DFT results

r2SCAN predicts that cubic Mg6Si2N in Fm-3m, No. 225 has a calculated energy band gap of 0.00 eV.
r2SCAN+SOC gives Pb substituting for Si in Mg2LaSi2 in P4/mmm (1 in 16) a density of electronic states g(E) within roughly 0.4 eV on either side of the Fermi level of 0.322 states/eV per atom.
r2SCAN+SOC gives the (001) surface of ZrGe in Pnma (13.4 Å film) a calculated energy band gap of 0.00 eV. As measured, bulk ZrGe (Pnma) has a band gap of 0 eV (metallic, no gap).
r2SCAN gives neutral Ti_Ni in tetragonal CuNi2Ti in P4/mmm, No. 123 (relative to the pure elements, supercell of 32 atoms) an E_form of 1.25 eV.
PBEsol predicts that monoclinic KAsF6 (potassium hexafluoroarsenate) in C2/m, No. 12 has a volume of 15.7 Å3/atom. In experiments on KAsF6 (R-3), the volume is 14.17 Å³/atom (291 K, diffraction).
HSE06 gives hexagonal Ga6Cu3La2 in P-62m, No. 189 a calculated energy band gap of 0.00 eV.
PBEsol predicts that Ge_Si in monoclinic HgCu2SiS3Te in Cm, No. 8 (substituted fraction x = 1/4) has a substitution energy E_sub of 0.63 eV.
HSE12s predicts that a (100)-oriented orthorhombic AlCo2YC surface in Cmcm, No. 63 (thickness t = 3.8 Å) (remark: doubtful) has a density of electronic states g(E) within roughly 0.2 eV on either side of the Fermi level of 0.378 states/eV per atom.
HSE06 gives a neutral vanadium-on-tungsten antisite in tetragonal WV3 in P4/mmm, No. 123 (32-atom supercell) a density of electronic states g(E) within roughly 0.4 eV on either side of the Fermi level of 1.089 states/eV per atom.
HSEsol gives a (110)-oriented monoclinic InTlF3 surface in C2/m, No. 12 (thickness t = 4.2 Å) a VBM depth below vacuum of 7.10 eV.
PBEsol predicts that a (010)-oriented orthorhombic Y2GeAs surface in Cmcm, No. 63 (thickness t = 11.1 Å) has a specific surface energy of 0.90 J/m2.
r2SCAN+rVV10 gives monoclinic Pd2Pt3Fe4 in C2/m, No. 12 a volume of 13.9 Å3/atom.
SCAN gives Se substituting for O in cubic antiperovskite Ca3GeO in Pm-3m (1 in 8) (remark: doubtful: it includes the strain energy of another functional's geometry) a substitution energy E_sub of 5.45 eV.
HISS gives orthorhombic ordered Cd0.6Zn0.4Se0.2Te0.8 in Imm2, No. 44 a calculated lowest direct band-gap energy E_dir of 1.874 eV and an orientationally averaged effective hole mass (harmonic average) of 0.262 m₀.
PBEsol gives a (100)-oriented monoclinic IrTaO4 surface in C2/m, No. 12 (thickness t = 11.9 Å) a specific surface energy of 1.54 J/m2.
PBEsol gives neutral V_K in tetragonal K2TeI4 in I4/mmm, No. 139 (28-atom supercell) a calculated largest Eg near the Fermi energy of 1.410 eV and a calculated occupied-unoccupied gap of 0.000 eV.
AFQMC predicts that zinc-blende CdSe in F-43m has a volume of 28.1 Å3/atom. In experiments on CdSe (P63mc), the volume is 28.05 Å³/atom (diffraction).
TM predicts that neutral V_In (site 2 of 2) in rhombohedral ordered In0.6Al0.4N in R-3m, No. 166 (40-atom supercell) has a net spin magnetic moment per cell of 2.95 μ_B and a largest on-site spin moment of 0.152 μ_B.
r2SCAN+D3(BJ)-ATM predicts that a (110)-oriented tetragonal Ga2SiS surface in I-42d, No. 122 (thickness t = 5.9 Å) has a specific surface energy of 0.91 J/m2.
MS0 gives neutral V_Br (site 1 of 2) in rhombohedral In2ScKBr6 in R3, No. 146 (30-atom supercell) (remark: doubtful) a net spin magnetic moment per cell of 1 μ_B.
r2SCAN predicts that a neutral Mn vacancy (site 1 of 2) in MgMn2SnO6 in R3 (40-atom cell) has a net spin magnetic moment per cell of 25 μ_B and a largest on-site spin moment of 3.946 μ_B.
r2SCAN+rVV10 predicts that a neutral Sb vacancy (site 1 of 2) in Sb2SnSe5 in P1 (32-atom cell) has a net spin magnetic moment per cell of 1 μ_B and a largest on-site spin moment of 0.343 μ_B.
PBEsol gives orthorhombic SnZn5Sc6 in Cmmm, No. 65 a volume of 18.6 Å3/atom.
PET-MAD-S 1.6 (machine-learned potential) gives W substituting for Nb in TaNbCN in R-3m (1 in 8) a substitution energy E_sub of 2.08 eV.